First-principles data

DFT-PBEsol gives Au2ClBr (Amm2) an electronic DOS in a window of about ±0.2 eV centered on the Fermi energy of 0.202 states/eV per atom and an average Fermi velocity of 3.659 10⁵ m/s.

optB86b-vdW gives silicon dicarbide (SiC2) (P-3m1) (-1% biaxial strain in the (0001) plane) (remark: doubtful: the gap is so narrow that the bands may be crossed or inverted) a computed smallest valence-to-conduction band gap at the same k-point of 2.096 eV.

HSE06@PBE predicts that spinel Lu2MgS4 (started as I41/amd) has a computed smallest valence-to-conduction band gap at the same k-point of 2.942 eV.

DFT-PBEsol gives a sheet of WMoS4 (-0.75% biaxial strain in its plane) an electron affinity of 4.00 eV.

rev-vdW-DF2 predicts that Al3GaIn2P2N4 (P1) (+1.2% biaxial strain in the (001) plane) (remark: doubtful) has a hole eff. mass (directional harmonic avg.) of 0.377 mₑ.

DFT-PBEsol predicts that CoReGe2 (P21) has a Ge-site bond distance averaged over the first neighbor shell of 2.418 Å.

PET-OMAD-S (machine-learned potential) gives Cr5B3 (I4/mcm) (-1.2% uniaxial strain along [001]) a V/N of 8.9 Å³ per atom. Experimentally, unstrained Cr5B3 (I4/mcm) has a volume of 9.91 Å³/atom (diffraction).

DFT (LDA) predicts that LiC12 (P6/mmm) (+2.4% uniaxial strain along [1-100]) has an electronic DOS in a window of about ±0.4 eV centered on the Fermi energy of 0.130 states/eV per atom.

DFT (r2SCAN) predicts that K6Si2O7 (P21/c) (+4.5% biaxial strain in the (100) plane) has a maximum first-shell bond length around oxygen of 1.697 Å and an out-of-plane strain ε⊥ for the (100) orientation of -3.522 %.

HSEsol gives LaSb5O12 (R-3m) (-2.4% biaxial strain in the (0001) plane) a computed band gap of 4.50 eV.

DFT-PBE predicts that AgCo2 (P-3m1) has an electronic DOS in a window of about ±0.2 eV centered on the Fermi energy of 0.689 states/eV per atom, an average Fermi velocity of 4.170 10⁵ m/s, a spin polarization near the Fermi level of -54.15 %, a Voigt–Reuss–Hill shear modulus of 62.89 GPa, a Young's modulus (Voigt–Reuss–Hill average) of 165.0 GPa and a C11 of 277.2 GPa.

DFT (LDA) predicts that chalcopyrite beryllium silicon nitride (+1.6% uniaxial strain along [001]) has a hole eff. mass (directional harmonic avg.) of 0.825 mₑ.

SevenNet-l3i5+D3(BJ) (machine-learned potential) gives NiAs-type MgTe (P63/mmc) (-1% biaxial strain in the (10-10) plane) a strain energy of 1.273 meV per atom and a mean in-plane stress (negative in compression) of -0.810 GPa.

rev-vdW-DF2 predicts that MgSnS2 (P4mm) (remark: without LO-TO splitting) has an ω_max(Γ) of 366 cm-1.

HSE06@PBE predicts that CdAl2GeO6 (R3) (+0.75% shear strain between [1-100] and [11-20]) has a computed smallest valence-to-conduction band gap at the same k-point of 4.266 eV.

DFT-PBE predicts that Rh3Mn2VGe3 (Ima2) has a heat of formation of -0.34 eV/atom.

DFT-PBEsol gives TaVO5 (P2/m) an a-axis length of 6.519 Å, a b-axis lattice constant of 3.609 Å, a cell parameter along the c axis of 7.471 Å, a ρ_calc of 5.989 g/cc, a mean NN distance of 1.819 Å and a β (conventional cell) of 100.2 degrees.

DFT (r2SCAN) predicts that MoWN2 (Pmm2) (+1% uniaxial strain along [100]) has an a-axis length of 2.888 Å, a b-axis lattice constant of 2.865 Å, a cell parameter along the c axis of 4.955 Å, a ρ_calc of 12.47 g/cc, a mean NN distance of 2.172 Å and a shortest N–neighbor distance in the first coordination shell of 2.150 Å.

HSE06@PBE gives SnSi7C8 (Cm) a computed band gap of 2.54 eV.

DFT (r2SCAN) gives Zr3Te2S (R32) (+1.6% biaxial strain in the (0001) plane) a strain energy of 5.662 meV per atom and a mean in-plane stress (negative in compression) of 2.500 GPa.

hybrid DFT (HSE06) predicts that a 2D sheet of CdMgCl4 has a computed band gap of 5.38 eV.

GLLB-SC predicts that SnGe3Se4 (Pm) has a computed smallest valence-to-conduction band gap at the same k-point of 1.406 eV.

PET-MAD-S 1.6 (machine-learned potential) gives Ir3Ge7 (Im-3m) (+1% uniaxial strain along [001]) a V/N of 16.6 Å³ per atom.

DFT (r2SCAN) predicts that LaB6 (Pm-3m) has a total DOS at the Fermi energy of 0.123 states/eV per atom.